DFT results

Compound & Space group & experimental value & Method & Result \\
\hline
orthorhombic lead chloride & - & a = 7.608, b = 4.525, c = 9.03 Å (diffraction, on the paper's own axes) & PBE & cell parameter a 7.801 Å; c 9.475 Å \\
roquesite (copper indium sulfide) & - & a = 5.52 Å (chalcopyrite, 300 K) & r²SCAN+D3 & cell parameter a 5.491 Å; c 11.078 Å \\
hübnerite (manganese tungstate) & - & volume 11.58 Å³/atom (diffraction) & rVV10 & cell volume per atom 11.6 Å^3/atom \\
In$_2$Li$_2$GeS$_6$ & Cc & - & RPBE & E$_f$ -0.74 eV/atom \\